When Ni3Hg2Ga (P4/mmm, No. 123) is calculated with DFT-PBE, the formation energy is 0.00 eV per atom.
When Ti2RuCu (P4mm, No. 99) is calculated with PET-OMat-S (machine-learned potential), the formation energy is -0.20 eV per atom.
We ran DFT-PBEsol on Zn3InAlO6 (R3m, No. 160) and found that its formation energy is -1.68 eV per atom.
When Cd3HgS4 (Cmmm) is calculated with BLYP (remark: doubtful: it includes the strain energy of another functional's geometry), the formation energy is -0.40 eV per atom.
When trihafnium tetranitride (Hf3N4) (I-43d, No. 220) is calculated with PET-OMAD-S (machine-learned potential), the formation energy is -1.56 eV per atom.
We ran DFT (r2SCAN) on Cs2AuCuO2 (C2/m, No. 12) and found that its formation energy is -1.00 eV per atom.
When LaMnSi (P4/nmm, No. 129) (FM spin arrangement) is calculated with DFT-PBEsol, the formation energy is -0.51 eV per atom.
When Ta2WCrP4 (P3m1) is calculated with SevenNet-l3i5 (machine-learned potential), the formation energy is -0.71 eV per atom.
When Li4FeTe3O12 (P2) is calculated with PBE+U, the formation energy is -1.81 eV per atom.
When PtPdSe4 (P21/c, No. 14) is calculated with DFT (LDA) (remark: doubtful: it includes the strain energy of another functional's geometry), the formation energy is -0.24 eV per atom.
When ordered CdS0.25Se0.25Te0.5 (R3m, No. 160) is calculated with DFT-PBEsol (remark: doubtful: it includes the strain energy of another functional's geometry), the formation energy is -0.42 eV per atom.
We ran PBE+U on Li2Mn2Si2O7 (Ama2, No. 40) and found that its formation energy is -2.71 eV per atom.
When HfTa3Cr2C6 (C2) (spins ferromagnetic) is calculated with DFT (r2SCAN) (remark: doubtful: it includes the strain energy of another functional's geometry), the formation energy is -0.53 eV per atom.
We ran DFT-PBE on ordered Sc0.5In0.5N (Pmm2, No. 25) (remark: doubtful: it includes the strain energy of another functional's geometry) and found that its formation energy is -0.94 eV per atom.
We ran DFT-PBE on WReS2Te2 (P-6m2) (remark: doubtful: it includes the strain energy of another functional's geometry) and found that its formation energy is -0.19 eV per atom.
We ran DFT (r2SCAN) on MgCu2-type ZrFe2 (remark: doubtful: it includes the strain energy of another functional's geometry) and found that its formation energy is -0.18 eV per atom. Experimentally, it has a formation enthalpy of -75 kJ/mol (298.15 K, value recommended from a review of earlier thermodynamic measurements).
We ran BLYP on Ag3BSe3 (R-3c, No. 167) (remark: doubtful: it includes the strain energy of another functional's geometry) and found that its formation energy is -0.10 eV per atom.
We ran DFT-PBE on Cs2InSbBrCl5 (I4mm) and found that its formation energy is -1.39 eV per atom.
We ran DFT (r2SCAN) on Sr2HfPbO6 (Amm2, No. 38) (remark: doubtful: it includes the strain energy of another functional's geometry) and found that its formation energy is -2.78 eV per atom.
When InLiSe (C2/m, No. 12) is calculated with DFT-PBE (remark: doubtful: it includes the strain energy of another functional's geometry), the formation energy is -0.53 eV per atom.
We ran DFT (LDA) on SrCa6Si (P4/mmm, No. 123) and found that its formation energy is -0.09 eV per atom.
We ran MACE-MPA-0 (machine-learned potential) on CdZn3O4 (Amm2) and found that its formation energy is -1.42 eV per atom.
When Mg2SnTiO6 (Pmm2, No. 25) is calculated with MACE-MPA-0 (machine-learned potential), the formation energy is -2.39 eV per atom.
We ran DFT-PBEsol on Cs2PbSnBr2Cl4 (I4/mmm, No. 139) and found that its formation energy is -1.48 eV per atom.